brannerite-type magnesium metavanadate by BEEF-vdW (remark: it relaxed far from the starting structure) => theoretical band gap 2.45 eV
A15 V3Ge (Pm-3n) by BEEF-vdW => theoretical band gap 0.00 eV; vs experiment: band gap = 0 eV (A15, a metal, no gap)
Sr2SnSe5 (P21212), on the r2SCAN+rVV10 structure by B3LYP => theoretical band gap 2.10 eV
Tl3VS4 (I-43m) by B3LYP => theoretical band gap 3.26 eV; vs experiment: band gap = 1.76 eV (cubic, photoconductivity)
chalcopyrite AGSe (I-42d), single point on the r2SCAN geometry by PBE0 => theoretical band gap 2.01 eV; vs experiment: band gap = 1.8 eV (chalcopyrite, 298 K)
orthorhombic titanium oxybromide (Pmmn), r2SCAN+U+rVV10 relaxed structure by HSE06 => theoretical band gap 2.21 eV; vs experiment: optical gap = 2.0 eV (roughly, between 4 and 300 K, by optical transmittance, on a single crystal)
double perovskite Cs2NaFeCl6 (Fm-3m) by HSE06+D3 => theoretical band gap 3.15 eV; vs experiment: optical gap = 2.48 eV (at 90 K, by optical absorption, on a single crystal)
triclinic Ba2B10O17 (P-1), single point on the r2SCAN geometry by PBE0 (remark: it relaxed far from the starting structure) => theoretical band gap 8.39 eV